First-principles data

Crystal; Symmetry; System; experimental value; Functional; Result
Co-Ni compound Co4Ni; Immm, no. 71; +1.2% biaxial strain parallel to (100); -; r²SCAN; "lattice constant a 2.451 Å; lattice constant b 3.548 Å; lattice constant c 12.54 Å; density 8.968 g/cm³; mean distance to the nearest neighbour 2.451 Å; shortest distance from Ni to its first shell of neighbours 2.451 Å"
wurtzite InAs; P63mc; -; "a = 4.274 Å (wurtzite); InAs (F-43m): density = 5.68 g/cm³ (300 K)"; r²SCAN; "lattice constant a 4.311 Å; lattice constant c 7.083 Å; density 5.527 g/cm³; mean distance to the nearest neighbour 2.643 Å; shortest distance from In to its first shell of neighbours 2.643 Å; longest distance from In to its first shell of neighbours 2.652 Å"
Te2As2S; R-3m, no. 166; at 1 GPa; -; rev-vdW-DF2; "lattice constant a 3.907 Å; lattice constant c 28.26 Å; density 5.827 g/cm³; mean distance to the nearest neighbour 2.761 Å; shortest distance from As to its first shell of neighbours 2.736 Å; longest distance from As to its first shell of neighbours 2.798 Å"
Al7As2Sb5; R3m, no. 160; ε_[11-20] = +2%, uniaxial; -; HSE06; "lattice constant a 4.270 Å; lattice constant c 72.93 Å; density 4.048 g/cm³; mean distance to the nearest neighbour 2.580 Å; shortest distance from As to its first shell of neighbours 2.470 Å; longest distance from As to its first shell of neighbours 2.590 Å"
Sc3Cu2Al; P4/mmm; -; -; r²SCAN; "lattice constant a 3.262 Å; lattice constant c 10.03 Å; density 4.499 g/cm³; mean distance to the nearest neighbour 2.810 Å; mean distance from Al to its 14 nearest neighbours 3.088 Å"
RhSn2; I4/mcm; +3% biaxial strain in the (110) plane; "unstrained RhSn2 (CoGe2 type): density = 9.39 g/cm³ (low-temperature form); unstrained RhSn2 (CuAl2 type, I4/mcm): a = 6.398, c = 5.643 Å (quenched from above 500 C)"; r²SCAN; "lattice constant a 6.459 Å; lattice constant c 5.880 Å; density 9.228 g/cm³; mean distance to the nearest neighbour 2.815 Å; shortest distance from Rh to its first shell of neighbours 2.790 Å; longest distance from Rh to its first shell of neighbours 2.940 Å"
ZnN6 (zinc nitride); P21/c, no. 14; ε_[010] = -0.75%, uniaxial; ZnN6 (P21/c): a = 3.459, b = 16.261 Å (experimental cell quoted from ICSD 430428, on the paper's own axes); r2SCAN+D3(BJ); "lattice constant a 3.445 Å; lattice constant b 15.98 Å; lattice constant c 7.350 Å; density 2.638 g/cm³; mean distance to the nearest neighbour 1.278 Å; shortest distance from Zn to its first shell of neighbours 1.976 Å"
NaBC; P-6m2, no. 187; -; -; PBEsol; "lattice constant a 2.806 Å; lattice constant c 4.167 Å; density 2.677 g/cm³; mean distance to the nearest neighbour 1.960 Å"
HfTe2 (hafnium telluride); P63mc, no. 186; at 1.5 GPa; -; r2SCAN+D3(BJ); "lattice constant a 3.929 Å; lattice constant c 13.37 Å; density 8.058 g/cm³; mean distance to the nearest neighbour 2.865 Å; shortest distance from Hf to its first shell of neighbours 2.863 Å; longest distance from Hf to its first shell of neighbours 2.871 Å"
SnSi7; Cm; -; -; r²SCAN; "lattice constant a 13.08 Å; lattice constant b 3.938 Å; lattice constant c 6.840 Å; density 3.018 g/cm³; mean distance to the nearest neighbour 2.373 Å; β of the conventional cell 99.90 °"
Ti6PtPd; Pm-3; -; -; r²SCAN; "lattice constant a 5.032 Å; density 7.672 g/cm³; mean distance to the nearest neighbour 2.574 Å"
Ta2GaC MAX phase; P63/mmc, no. 194; -1.2% biaxial strain parallel to (0001); unstrained Ta2GaC (P63/mmc): a = 3.104, c = 13.57 Å (cell quoted from ICSD 617926), density = 13.01 g/cm³ (X-ray diffraction); r²SCAN; "lattice constant a 3.069 Å; lattice constant c 13.71 Å; density 13.17 g/cm³; mean distance to the nearest neighbour 2.329 Å; shortest distance from Ta to its first shell of neighbours 2.170 Å; longest distance from Ta to its first shell of neighbours 2.170 Å"
ordered AlP0.8As0.2; I-4m2, no. 119; -; -; r²SCAN; "lattice constant a 3.898 Å; lattice constant c 27.55 Å; density 2.647 g/cm³; mean distance to the nearest neighbour 2.381 Å; shortest distance from As to its first shell of neighbours 2.432 Å; longest distance from As to its first shell of neighbours 2.432 Å"
TiSTe; P-3m1, no. 164; -4.5% biaxial strain parallel to (0001); -; r2SCAN+rVV10; "lattice constant a 3.400 Å; lattice constant c 12.85 Å; density 5.359 g/cm³; mean distance to the nearest neighbour 2.571 Å; shortest distance from S to its first shell of neighbours 2.422 Å; longest distance from S to its first shell of neighbours 2.422 Å"
YFeSi; P4/nmm; -; c = 6.8 Å (powder); r²SCAN; "lattice constant a 4.039 Å; lattice constant c 6.462 Å; density 5.446 g/cm³; mean distance to the nearest neighbour 2.495 Å"
Ag4Au2TaNbS8; P-4m2; -; -; HSE06; "lattice constant a 8.719 Å; lattice constant c 5.911 Å; density 5.010 g/cm³; mean distance to the nearest neighbour 2.407 Å; shortest distance from S to its first shell of neighbours 2.324 Å; longest distance from S to its first shell of neighbours 2.574 Å"
H3BOF4; P-1, no. 2; at 6 GPa; H3BOF4 (P-1): a = 4.758, b = 6.047, c = 6.352 Å (on the paper's own axes); r2SCAN+D3(BJ); "lattice constant a 4.039 Å; lattice constant b 5.766 Å; lattice constant c 5.928 Å; density 2.631 g/cm³; mean distance to the nearest neighbour 1.213 Å; shortest distance from F to its first shell of neighbours 1.365 Å"
Ti-Ru-Al compound TiRu3Al2; Cmmm, no. 65; -; -; r²SCAN; "lattice constant a 4.243 Å; lattice constant b 12.70 Å; lattice constant c 3.037 Å; density 8.217 g/cm³; mean distance to the nearest neighbour 2.597 Å"
BaCaN4; C2; -; -; r²SCAN; "lattice constant a 6.674 Å; lattice constant b 4.175 Å; lattice constant c 6.903 Å; density 4.157 g/cm³; mean distance to the nearest neighbour 1.640 Å; β of the conventional cell 104.1 °"
Y2AlN3 (yttrium aluminum nitride); Immm, no. 71; -; -; r²SCAN; "lattice constant a 3.249 Å; lattice constant b 4.815 Å; lattice constant c 9.771 Å; density 5.362 g/cm³; mean distance to the nearest neighbour 2.231 Å; shortest distance from N to its first shell of neighbours 2.169 Å"
V-Rh-Zn compound VRhZn; P4/nmm, no. 129; -1% biaxial strain parallel to (001); -; r²SCAN; "lattice constant a 2.943 Å; lattice constant c 9.211 Å; density 9.124 g/cm³; mean distance to the nearest neighbour 2.561 Å; shortest distance from Zn to its first shell of neighbours 2.603 Å; longest distance from Zn to its first shell of neighbours 3.165 Å"
hexagonal ZnS; -; ε_[11-20] = -0.8%, uniaxial; "unstrained ZnS (wurtzite 2H, P63mc): density = 4.09 g/cm³ (X-ray density); unstrained ZnS (wurtzite, P63mc): a = 3.811, c = 6.234 Å (artificial material, X-ray diffraction)"; r²SCAN; "lattice constant a 3.806 Å; lattice constant c 6.252 Å; density 4.149 g/cm³; mean distance to the nearest neighbour 2.330 Å; shortest distance from Zn to its first shell of neighbours 2.330 Å; longest distance from Zn to its first shell of neighbours 2.334 Å"
Ti-Co-Sn compound TiCo2Sn; I4/mmm, no. 139; -; TiCo2Sn (AlCu2Mn type, Fm-3m): density = 8.49 g/cm³ (X-ray density); r²SCAN; "lattice constant a 4.282 Å; lattice constant c 6.058 Å; density 8.505 g/cm³; mean distance to the nearest neighbour 2.622 Å; mean distance from Ti to its 8 nearest neighbours 2.623 Å"
CaPb2SnTe4 (calcium lead tin telluride); P4/mmm, no. 123; -2.4% biaxial strain parallel to (001); -; r²SCAN; "lattice constant a 4.456 Å; lattice constant c 13.05 Å; density 6.947 g/cm³; mean distance to the nearest neighbour 3.151 Å; shortest distance from Ca to its first shell of neighbours 3.151 Å; longest distance from Ca to its first shell of neighbours 3.273 Å"
TeCl3; Cm; at 2 GPa; -; HSE06+D3; "lattice constant a 6.193 Å; lattice constant b 11.25 Å; lattice constant c 6.587 Å; density 3.578 g/cm³; mean distance to the nearest neighbour 2.444 Å; shortest distance from Cl to its first shell of neighbours 2.368 Å"
Zr2Pt2GaSb (zirconium platinum gallium antimonide); I-42d, no. 122; -; -; r²SCAN; "lattice constant a 6.292 Å; lattice constant c 12.56 Å; density 10.20 g/cm³; mean distance to the nearest neighbour 2.684 Å; shortest distance from Pt to its first shell of neighbours 2.664 Å; longest distance from Pt to its first shell of neighbours 2.784 Å"
BaCaAg2As2 (barium calcium silver arsenide); P-3m1, no. 164; +1% biaxial strain parallel to (11-20); -; r²SCAN; "lattice constant a 4.577 Å; lattice constant c 8.406 Å; density 5.959 g/cm³; mean distance to the nearest neighbour 2.860 Å; shortest distance from Ag to its first shell of neighbours 2.632 Å; longest distance from Ag to its first shell of neighbours 2.646 Å"
epsilon-FeSi-type NiSi; -; -; NiSi (B31 (MnP type), Pnma): density = 5.86 g/cm³; r²SCAN; "lattice constant a 4.465 Å; density 6.476 g/cm³; mean distance to the nearest neighbour 2.334 Å; shortest distance from Si to its first shell of neighbours 2.334 Å; longest distance from Si to its first shell of neighbours 2.419 Å"
ScSbSe3; P21/m, no. 11; ε_[100] = -2%, uniaxial; -; r2SCAN+D3(BJ); "lattice constant a 6.856 Å; lattice constant b 3.902 Å; lattice constant c 9.706 Å; density 5.162 g/cm³; mean distance to the nearest neighbour 2.670 Å; shortest distance from Sc to its first shell of neighbours 2.698 Å"
K2HgSnSe4; I-42m; -; "a = 8.068, c = 6.95 Å (diffraction); K2HgSnSe4 (tetragonal): density = 5.237 g/cm³ (X-ray density)"; HSE06; "lattice constant a 8.190 Å; lattice constant c 7.060 Å; density 5.003 g/cm³; mean distance to the nearest neighbour 2.795 Å; shortest distance from Hg to its first shell of neighbours 2.725 Å; longest distance from Hg to its first shell of neighbours 2.725 Å"
BaCuSnSb (barium copper tin antimonide); Cmcm, no. 63; -; -; r²SCAN; "lattice constant a 4.807 Å; lattice constant b 18.85 Å; lattice constant c 4.863 Å; density 6.652 g/cm³; mean distance to the nearest neighbour 2.901 Å"
Au2Ag8InSb (gold silver indium antimonide); C2/m, no. 12; at 5 GPa; -; r²SCAN; "lattice constant a 8.207 Å; lattice constant b 8.146 Å; lattice constant c 6.609 Å; density 11.79 g/cm³; mean distance to the nearest neighbour 2.868 Å; shortest distance from Au to its first shell of neighbours 2.891 Å"